DFT results

At the GAM level, the (001) face of tetragonal HfAg (P4/nmm) (d_slab = 6.5 Å) shows a surface energy σ of 3.4 J m-2.

According to HSE06, hexagonal Sc3Pd2NiSn3 (P-62m) has an electronic density of states near the Fermi level (within about 0.4 eV) of 0.255 states/eV per atom.

At the HSE06 level, the (001) surface of Pt2Pd8Sn (C2/m) (17.8 Å film) (remark: doubtful: it includes the strain energy of another functional's geometry) shows a surface energy σ of 1.9 J m-2.

According to HSE06, the (001) surface of TiVO4 (C2/m) (6.2 Å film) has a net magnetic moment μ of 0.2 μB/atom.

At the PBEsol+D3(BJ) level, a N atom occupying an O lattice site (1-fold site) in a sheet of CuSO4 (1-in-16 replacement) (remark: not the ground state) shows a theoretical widest DOS gap near the Fermi level EF of 3.659 eV and a theoretical occupied-unoccupied gap of 0.138 eV.

According to mBEEF, trigonal Mo3RuCo2Si3 (P3m1) has an electronic density of states near the Fermi level (within about 0.4 eV) of 0.527 states/eV per atom.

As measured, SrO4Cl2 (Ccce) has a volume of 16.28 Å³/atom (293 K, diffraction). According to PBEsol+D3, orthorhombic SrO4Cl2 (Ccce) has an atomic volume of 15 Å³/atom.

At the optPBE-vdW level, the (10-11) face of rhombohedral Co3Sn4 (R-3m) (d_slab = 10.3 Å) shows an electronic density of states near the Fermi level (within about 0.2 eV) of 0.970 states/eV per atom.

At the r²SCAN level, CrTi2TaN4 (P2/m) shows an atomic volume of 10 Å³/atom.

According to r²SCAN, the (010) face of orthorhombic CaRuGa2 (Pnma) (d_slab = 10.2 Å) has a work function φ of 3.9 eV.

According to PBEsol, the (11-20) face of rhombohedral Ga4AlPSb4 (R3m) (d_slab = 8.5 Å) has a surface energy σ of 0.5 J m-2.

According to r2SCAN+SOC, the (100) surface of Ta4Al5 (I4/mmm) (8.8 Å film) has a surface energy σ of 2.1 J m-2.

According to PBEsol, a vanadium atom occupying a Ga lattice site in tetragonal Ga2S2Te (I4_1md) (1-in-12 replacement) has a theoretical widest DOS gap near the Fermi level EF of 0.416 eV and a theoretical occupied-unoccupied gap of 0.286 eV.

At the PBEsol level, monoclinic FePt3Ga (C2/c) shows a minimum optical phonon frequency ω_min at the Γ point (imaginary modes negative) of 53.43 cm⁻¹.

At the vdW-DF3-opt2 level, the (001) face of orthorhombic V3SiC (Pnma) (d_slab = 16.7 Å) (remark: doubtful: it includes the strain energy of another functional's geometry) shows a surface energy σ of 3.0 J m-2.

According to r2SCAN+SOC, an Al atom occupying a B lattice site in tetragonal LaCoBN (P4/nmm) (1-in-8 replacement) has an energy of substitution of 1.1 eV.